Simulation summary

- SbInO3 (R3c): HSE06 volume per atom 15.9 Å^3/atom
- SiO2 (Ibam): rigid-ion Morse (force field) volume per atom 12.1 Å^3/atom [experimental value: SiO2 (P3121): volume 12.58 Å³/atom (diffraction)]
- ordered Hf0.5Zr0.5Se1.25Te0.75 (Pm): r2SCAN+D3(BJ) volume per atom 27.7 Å^3/atom
- CuYMgP2 (Cm): HSE06 volume per atom 19.0 Å^3/atom
- MnPtCaSi2 (I-4m2): HSE06 volume per atom 17.6 Å^3/atom
- KO (P-6m2): HSE06 volume per atom 18.8 Å^3/atom [experimental value: KO (Cmce): volume 19.10 Å³/atom (diffraction)]
- PbSnS3 (C2/m): r2SCAN volume per atom 25.8 Å^3/atom
- AgRbBr2 (R-3m): r2SCAN volume per atom 31.3 Å^3/atom